Simulation summary

Calculations on trigonal RuCo₂Ni [P3m1, #156] with MACE-MPA-0 (machine-learned potential) yield an elastic stiffness coefficient c44 of 84.94 GPa, a Poisson's ratio (Voigt–Reuss–Hill average) of 0.287, a polycrystalline P-wave velocity of 5.964 km/s, an aggregate shear-wave velocity VS of 3.258 km/s and an elastic Debye temperature θD of 475.1 K.

With EAM (force field), we obtain for tetragonal Fe₂CoNi [P4/mmm, #123] an elastic stiffness coefficient c44 of 97.13 GPa.

Calculations on Ba2ZrSnO6 [P4/mmm] with SevenNet-l3i5 (machine-learned potential) yield an elastic stiffness coefficient c44 of 83.93 GPa, a Poisson's ratio (Voigt–Reuss–Hill average) of 0.245, a polycrystalline P-wave velocity of 6.424 km/s, an aggregate shear-wave velocity VS of 3.732 km/s and an elastic Debye temperature θD of 499.4 K.

With PET-OMat-S (machine-learned potential), we obtain for TaS4 [P4/mcc] an elastic stiffness coefficient c44 of 41.73 GPa, a Poisson's ratio (Voigt–Reuss–Hill average) of 0.164, a polycrystalline P-wave velocity of 4.826 km/s, an aggregate shear-wave velocity VS of 3.059 km/s and an elastic Debye temperature θD of 378.3 K.

Calculations on Ga2AsSb [P3m1] (on the lattice of Al2AsSb) with GGA-PBEsol yield an elastic stiffness coefficient c44 of 27.67 GPa, a Poisson's ratio (Voigt–Reuss–Hill average) of 0.246, a polycrystalline P-wave velocity of 4.276 km/s, an aggregate shear-wave velocity VS of 2.483 km/s and an elastic Debye temperature θD of 276.8 K.

Calculations on fcc In with GGA-PBE yield an elastic stiffness coefficient c44 of 7.97 GPa.

With PET-MAD-S 1.6+D3(BJ) (machine-learned potential), we obtain for rhombohedral Ge₅SiN₈ [R3̄m, #166] an elastic stiffness coefficient c44 of 161.5 GPa, a Poisson's ratio (Voigt–Reuss–Hill average) of 0.205, a hardness (Vickers, empirical estimate) of 27.96 GPa, a polycrystalline P-wave velocity of 8.900 km/s, an aggregate shear-wave velocity VS of 5.423 km/s and an elastic Debye temperature θD of 842.6 K.

Calculations on face-centered cubic Ag with DFT-LDA yield an elastic stiffness coefficient c44 of 58.39 GPa. In experiments on it, the C44 is 46.1 GPa.